First-principles data

Compound, Symmetry, Case, Method, Remark, Result, measured
BaIrGa2, "P63/mmc, no. 194", -, r2SCAN, -, lattice constant a 4.297 Å; lattice constant c 11.85 Å, -
(1 0 0) TiRhCu2 surface, "I4/mmm, no. 139", 7.1 Å thick film, HSE06, doubtful: it includes the strain energy of another functional's geometry, surface energy 2.09 J/m2, -
L10 TiAl, -, "silicon replacing titanium (SiTi), substitution level 1/16", PBEsol, -, density of states within about 0.4 eV of the Fermi level 0.800 states/eV per atom, -
RbInP, "C2/m, no. 12", "neutral fluorine in an interstitial position (F_i), 36-atom supercell, referenced to the pure elements", HSE06, doubtful: it includes the strain energy of another functional's geometry, defect formation energy -3.19 eV, -
LuS2, "C2/m, no. 12", -, r2SCAN+D4, -, mean electron mass 0.39 m_e, -
RbKBi2O4, "C2, no. 5", -, r2SCAN, -, calculated band gap 2.31 eV, -
Cd3HgS2Se2, R3m, "(11-20) surface, 6.3 Å film", LDA, -, calculated band gap 1.29 eV, -
Nb5Se4, "I4/m, no. 87", -, HSE06, -, calculated band gap 0.00 eV, "band gap = 0 eV (a metal, no gap)"
(1 0 1) Hf2Sn surface, "I4/mcm, no. 140", 12.9 Å thick film, LDA, doubtful: it includes the strain energy of another functional's geometry, surface energy 1.82 J/m2, -
Mg5Rh4Pd, P4/mmm, -, PBEsol, -, bulk modulus 124 GPa, -
Co2Ni3Si10, "I4/mmm, no. 139", "aluminum replacing silicon (AlSi) (site 3 of 3), 2.5% Al substitution", r2SCAN, -, density of states within about 0.4 eV of the Fermi level 0.162 states/eV per atom, -
Sr3Pd4Sb4, "Immm, no. 71", "neutral strontium vacancy (VSr) (12-fold site), 33-atom supercell, referenced to the pure elements", r2SCAN, -, defect formation energy 3.87 eV, -